Computed values

| Formula | Space group | Case | measured | Functional | Remark | Result |
|---|---|---|---|---|---|---|
| MgZnO2 | P3m1 | (11-20) surface, 4.9 Å film | - | GGA-PBEsol | - | ionization potential (IP) 5.3 eV |
| Zr$_3$Si$_3$N$_8$ | R3 | - | - | GGA-PBEsol | - | directionally averaged hole effective mass (harmonic mean) 1.494 m₀ |
| HfSSe | Cm | neutral Hf vacancy (next to 3 S and 3 Se), 27-atom cell, from the pure elements | - | r²SCAN | doubtful: it includes the strain energy of another functional's geometry | defect formation enthalpy ΔH$_f$ 7.0 eV |
| Si$_2$CGe | Pmm2 | - | - | GGA-PBEsol | - | density of states N(E) averaged over approximately E$_F$ ± 0.4 eV 0.190 states/eV per atom |
| InTe | P$\bar{6}$m2 | - | InTe (tetragonal, I4/mcm): hole mass = 0.26 m_e | SCAN | - | directionally averaged hole effective mass (harmonic mean) 0.148 m₀ |
| monazite-type SrCrO$_4$ | - | $\mathrm{Y_{Sr}}$, sublattice concentration 1/4 | - | GGA-PBE | doubtful: it includes the strain energy of another functional's geometry | substitution energy -0.7 eV |
| FeB | Cmcm | - | FeB (Pnma): formation enthalpy = -17 kcal/mol (298 K) | PET-OMat-S (machine-learned potential) | - | E$_{form}$ -0.4 eV atom⁻¹ |
| ordered MgSn$_{0.5}$Si$_{0.5}$N$_2$ | I$\bar{4}$ | (100) face, 11.8-Å-thick slab | - | GGA-PBEsol | - | CBM depth below vacuum 5.1 eV |
| Al$_3$Ge | P6$_3$/mmc | - | - | PBE+D3(BJ) | - | volume per atom 17 Å^3/atom |
| Ti$_2$NbN$_3$ | C2/m | (100) face, 12.9-Å-thick slab | - | GGA-PBE | - | workfunction 2.9 eV |
| ordered Ga$_{0.75}$Al$_{0.25}$N | Cm | (010) face, 4.8-Å-thick slab | Ga0.75Al0.25N (alloy, P63mc): band gap = 3.95 eV (film, 106 nm, 300 K, spectroscopic ellipsometry) | GGA-PBE | - | calculated min. direct gap 1.354 eV |
| ordered HfSnS$_{3.5}$Te$_{0.5}$ | Cm | $\mathrm{Zr_{Hf}}$, sublattice concentration 1/4 | - | PET-MAD-S 1.6 (machine-learned potential) | - | substitution energy -0.1 eV |
| ordered Hf$_{0.5}$Zr$_{0.5}$S$_3$ | Pm | ultrathin sheet, 2-layer | - | PBE+D3(BJ) | - | ⟨d$_{NN}$⟩ 2.343 Å; distance between the outermost atomic planes 14.73 Å; mean interlayer spacing ⟨d⟩ 8.845 Å |
| delafossite AgInO$_2$ | R$\bar{3}$m | (10$\bar{1}$0) face, 4.8-Å-thick slab | - | PW91 | doubtful: it includes the strain energy of another functional's geometry | surface energy per unit area 1.4 J m-2 |
| ordered In$_{0.5}$Ga$_{0.5}$N | P$\bar{4}$m2 | - | - | GGA-PBE | - | cell parameter a 3.375 Å; cell parameter along the c axis 4.833 Å |
| beta-Zr$_2$N$_2$S | - | - | volume = 14.47 Å³/atom (diffraction) | PET-OMAD-S (machine-learned potential) | - | volume per atom 14 Å^3/atom |